First-principles data

With HISS+SOC, we obtain for SrCu₂Se₂ (space group P3̄m1) an average electron effective mass of 0.17 mₑ. With PET-OMat-S (machine-learned potential), we obtain for Hf₂AlN MAX phase a GH of 97.98 GPa, an aggregate Young's modulus Y (VRH) of 241.7 GPa, a C11 of 277.2 GPa, a C12 of 74.12 GPa, a C13 of 100.0 GPa and a C33 of 258.6 GPa. With DFT (PBEsol), we obtain for ilmenite-type lithium metaarsenate (space group R3̄) (remark: without LO-TO splitting) a highest-frequency Γ mode without LO–TO splitting of 714 1/cm. Calculations on BiRhI₆ (space group C2) with rVV10 yield a ΔEf of -0.71 eV/atom. With hybrid DFT (HSE06), we obtain for CaAuLi (space group Cm) a calculated electronic band gap of 0.00 eV. Experiment gives CaAuLi (Pnma) a band gap of 0 eV (metallic, no gap). With hybrid DFT (HSE06), we obtain for Hf₂Ir₂BiSb (space group P4̄m2) a calculated direct gap Eg,dir of 0.863 eV. With DFT (r2SCAN), we obtain for Si₅Ge (space group I4̄m2) a cell volume per atom of 20.5 Å³/atom. With HSE06+D3(BJ), we obtain for MgBi₂Te₄ (space group R3̄m) a cell volume per atom of 30.2 Å³/atom.